Compound & Symmetry & Case & Method & Remark & Result & observed \\
\hline
Co2TlSe2 & I4/mmm & - & SevenNet-l3i5 (machine-learned potential) & - & atomic volume 20.5 Å³ per atom & volume = 19.73 Å³/atom (diffraction) \\
RbZnP & P-6m2 & (11-20)-oriented surface, 12.2 Å film & DFT-PBEsol & - & computed direct band gap 1.319 eV & - \\
InGa2Al3P6 & P-4m2 & neutral Ga self-interstitial (Ga_i), 24-atom cell & DFT-HSE06 & - & computed energy gap between occupied and unoccupied states 0.000 eV & - \\
Rb2CdZn2S4 & C2/m & (010)-oriented surface, 3.9 Å film & r²SCAN+D4 & - & computed band-gap energy 2.88 eV & - \\
TiNb2Ge6 & C222 & neutral vacant Ge site (Va_Ge) (next to 5 Ge, 2 Nb and 3 Ti), 36-atom cell & BLYP & - & D(E) averaged from about 0.4 eV below to about 0.4 eV above EF 0.415 states/eV per atom & - \\
LiTi3O6 & R3 & neutral Li-on-Ti antisite (site 3 of 3), 40-atom cell & AM05 & - & D(E) averaged from about 0.4 eV below to about 0.4 eV above EF 0.356 states/eV per atom; spin polarization P close to the Fermi level 10.24 %; net μ_spin per cell 0.757 μ_B; maximum local spin moment 0.112 μ_B & - \\
Mg5PdZn2 & Fmmm & Cu substitutional on Pd (Cu_Pd), 1 in 4 & SevenNet-0 (machine-learned potential) & - & substitution energy 1.58 eV & - \\
Mg4In3 & P63/m & (0001)-oriented surface, 5.3 Å film & DFT-r2SCAN & - & D(E) averaged from about 0.2 eV below to about 0.2 eV above EF 0.524 states/eV per atom & - \\
Zr3Ti3GeSi2 & P-62m & - & DFT-PBEsol & - & atomic volume 17.3 Å³ per atom & - \\
VIr2 & I41/amd & (001)-oriented surface, 5.8 Å film & DFT (LDA) & doubtful: it includes the strain energy of another functional's geometry & surface energy γ 3.84 J/m² & - \\
TiTa5Pt2 & P-4m2 & neutral interstitial H atom (H_i), 32-atom cell & DFT-PBEsol & - & D(E) averaged from about 0.4 eV below to about 0.4 eV above EF 0.838 states/eV per atom & - \\
MgCu2F8 & I422 & Zn substitutional on Cu (Zn_Cu), 1 in 8 & PBEsol+U & - & net μ_spin per cell 1 μ_B; maximum local spin moment 0.194 μ_B & - \\
PdPtSi2S6 & Cm & - & r²SCAN+rVV10 & - & median optical transition energy 5.498 eV & - \\
Ag2TcBr6 & - & Zn substitutional on Ag (Zn_Ag) in a sheet, 1 in 8 & DFT-PBEsol & - & work function Φ 5.59 eV & - \\
RuCoGaGe & F-43m & (110) surface, 10.4 Å film & DFT-PBEsol & - & work function Φ 4.86 eV & - \\
VCrPd14 & P4/mmm & neutral vacant Pd site (Va_Pd) (site 2 of 5), 32-atom cell & PBEsol+DMFT & - & largest lasting magnetic moment of any d shell in the paramagnetic regime 4.128 μ_B; largest unscreened (instantaneous) d-shell local moment 4.251 μ_B & - \\